Calculated properties

orthorhombic TaIrCoNi (space group No. 47)
functional: LDA
heat of formation: -0.46 eV/atom

trigonal InGa₃Te₄ (space group No. 156), under biaxial strain of +4.5% in the (0001) plane
functional: LDA
remark: doubtful
electronic DOS in a window of about ±0.2 eV centered on the Fermi energy: 0.032 states/eV per atom

orthorhombic tantalum nickel sulfide (space group No. 63), under biaxial strain of +1% in the (010) plane
functional: PET-OMAD-S+D3(BJ) (machine-learned potential)
volume: 17.9 Å³/atom

Mn2PdZn (space group P4/mmm)
functional: PET-OMat-S (machine-learned potential)
remark: not the ground state
C11: 104.3 GPa
C12: 128.7 GPa
C13: 101.7 GPa
C33: 153.7 GPa
C44: 75.51 GPa

trigonal indium oxide (space group No. 152), under biaxial strain of -1% in the (112̄0) plane
functional: r2SCAN
relative change in the (112̄0) interplanar spacing: 0.924 %

tetragonal MnFeNi₆ (space group No. 123)
functional: MEAM (force field)
volume: 11.3 Å³/atom

SiC (space group P-6m2)
functional: PBEsol
remark: doubtful: it includes the strain energy of another functional's geometry
heat of formation: 0.96 eV/atom
lab value: SiC (F-43m): formation enthalpy -73.1 kJ/mol (give or take 0.033, at 298 K)

Co (space group I4/mmm)
functional: EAM (force field)
volume: 11.2 Å³/atom
lab value: Co (Fm-3m): volume 11.13 Å³/atom (291 K, diffraction)

orthorhombic Pb₆W₂O₁₀Br₃Cl (space group No. 38), uniaxially strained by +2% along [001]
functional: PBE
calculated Eg: 2.46 eV

trigonal Al₃NPAs (space group No. 156)
functional: r2SCAN
volume: 17.6 Å³/atom

Ni3Sn2Bi2 (space group C2/m), +4.5% biaxial strain in the (001) plane
functional: LDA
remark: doubtful: the cell's symmetry or starting geometry may have kept it from a lower structure
electronic DOS in a window of about ±0.2 eV centered on the Fermi energy: 0.535 states/eV per atom

hexagonal GaBNP (space group No. 187), +1% biaxial strain parallel to (0001), zero out-of-plane strain
functional: PET-OMat-S+D3(BJ) (machine-learned potential)
strain energy per atom: 5.301 meV/atom
mean biaxial stress (tension positive): 5.220 GPa